Calculated properties

Crystal; Symmetry; System; Functional; Remark; Result; expt.
ordered Ba0.5Sr0.5InN; Imma, No. 74; -; DFT (r2SCAN); -; mean bond length at the Ba site for 5-fold coordination 2.812 Å; -
ordered BaMnNiSb1.5As0.5; C2, No. 5; -; SevenNet-l3i5 (machine-learned potential); -; average volume per atom 23.8 A^3/atom; -
GaAl2N2Sb; P2_1, No. 4; -; DFT (r2SCAN); -; "transverse elastic wave velocity in the polycrystal 3.666 km s⁻¹; Debye temperature derived from elastic moduli 493.5 K"; -
GaAl2As3; I-4m2; -1.2% biaxial strain in the (110) plane; DFT-LDA; -; "strain energy per atom 2.407 meV/atom; mean biaxial stress (tension positive) -1.433 GPa"; -
Mg2AgZnHg2; C2/m, No. 12; -; DFT (PBEsol); doubtful: the cell and its end members may not have kept one structure; ΔE_mix vs. R-3m Mg2AgZn3 and R-3m Mg2AgHg3 -12.40 meV/atom; -
KPtF6; R-3, No. 148; -; DFT (PBEsol); -; formation energy from the elements -1.76 eV atom⁻¹; -
RbBr3; P-1, No. 2; fixed KBr3 cell; hybrid DFT (HSE06); -; calculated E_g 2.86 eV; -
AgAl2S3I; Cm, No. 8; fixed AgGa2S3I cell; DFT (PBEsol); -; minimum optical phonon frequency ω_min at the Γ point (imaginary modes negative) 28.37 cm-1; -
ordered AgGa0.5Al0.5Se2; I-4, No. 82; -; DFT (PBEsol); -; Debye temperature derived from elastic moduli 213.3 K; -
Cd3Zn3S5Te; P3m1, No. 156; -; WC; doubtful: it includes the strain energy of another functional's geometry; formation energy from the elements -0.59 eV atom⁻¹; -
wurtzite GaAs; P6_3mc, No. 186; -; DFT-LDA; -; minimum optical phonon frequency ω_min at the Γ point (imaginary modes negative) 53.99 cm-1; -
rhombohedral LaAlO3; -; +1.6% [0001] uniaxial strain, lateral dimensions fixed; hybrid DFT (HSE06); -; calculated smallest valence-to-conduction band gap at the same k-point 5.388 eV; unstrained LaAlO3 (perovskite, R-3c): band gap 5.6 eV
OsTlOCl4; C2/m, No. 12; biaxially strained by +2% in the (100) plane; rVV10; -; average volume per atom 22.7 A^3/atom; -
Y2N; R-3m, No. 166; -; DFT (PBEsol); -; ρ(300 K) 38.7 μΩ cm; -
Nb5Ru; P4/mmm, No. 123; +0.8% uniaxial deformation along [100]; r2SCAN+rVV10; -; N(E) within ~0.2 eV of E_F 0.762 states/eV per atom; -
SrGaSi; P-6m2, No. 187; -; DFT (PBEsol); -; average volume per atom 23.2 A^3/atom; -
ordered Ga0.5Al0.5P0.5Sb0.5; R3m, No. 160; -; DFT (r2SCAN); -; harmonic mean of the directional hole effective masses 0.170 mₑ; -
Zr5Ru3; P4/mmm, No. 123; -1.5% uniaxial deformation along [110]; DFT (PBEsol); -; average volume per atom 18.0 A^3/atom; -
gamma-P3N5; -; P = 4 GPa; HSE06+BSE; -; "binding energy of the lowest Q = 0 exciton 0.509 eV; refractive index at 589 nm including excitonic effects 2.294"; -
YGe2TaO8; I-4m2, No. 119; -; DFT (r2SCAN); -; "minimum optical phonon frequency ω_min at the Γ point (imaginary modes negative) 90.49 cm-1; one-third of the trace of the high-frequency dielectric tensor 4.156; polarization-averaged long-wavelength refractive index 2.039; birefringence (n_e − n_o) 0.132"; -
MgRh3B; Pm-3m; -; hybrid DFT (HSE06); doubtful: it includes the strain energy of another functional's geometry; formation energy from the elements -0.55 eV atom⁻¹; -
ordered Hf0.5Zr0.5O2; I-4m2, No. 119; biaxially strained by +1.5% in the (001) plane, cell otherwise fixed; DFT (PBEsol); -; "strain energy per atom 8.199 meV/atom; mean biaxial stress (tension positive) 6.420 GPa"; -
A15 Ti3Pd; -; -; DFT (r2SCAN); without LO-TO splitting; highest-frequency Γ mode without LO–TO splitting 295 cm-1; -
Mg3CdS4; Cmmm; -; DFT-LDA; doubtful: it includes the strain energy of another functional's geometry; formation energy from the elements -1.33 eV atom⁻¹; -
ReMo2S3Se2Te; Cm, No. 8; -; rVV10; -; compression modulus 39 GPa; -
AgAlS2; P3m1, No. 156; -; DFT (r2SCAN); -; "crystallographic density D_x 4.501 g/cm^3; average nearest-neighbour interatomic distance 2.412 Å; cell parameter a 3.517 Å; c lattice constant 6.853 Å; min. NN distance for Ag 2.425 Å"; "a = 3.5, c = 6.84 Å (diffraction); AgAlS2 (chalcopyrite, I-42d): density 3.94 g/cm³"
BaSr3Ni4Si4; I4mm; at 4 GPa; DFT (PBEsol); without LO-TO splitting; highest-frequency Γ mode without LO–TO splitting 347 cm-1; -
ordered AgBr1.5Cl0.5; Pm, No. 6; -; rVV10; -; average volume per atom 27.3 A^3/atom; -
SrMnSn; P4/nmm; -; DFT-LDA; -; maximum site-projected spin moment 3.990 μB; -
Ni2CuAl3; Cmmm, No. 65; -; PET-OMat-S (machine-learned potential); -; formation energy from the elements -0.52 eV atom⁻¹; -
BeAg2SnTe4; I-4, No. 82; -; optB86b-vdW; -; formation energy from the elements -0.14 eV atom⁻¹; -
ordered Mg0.25Cd0.25Zn0.5S; Cm, No. 8; -; DFT (r2SCAN); -; total (electronic + ionic) dielectric constant 8.1; -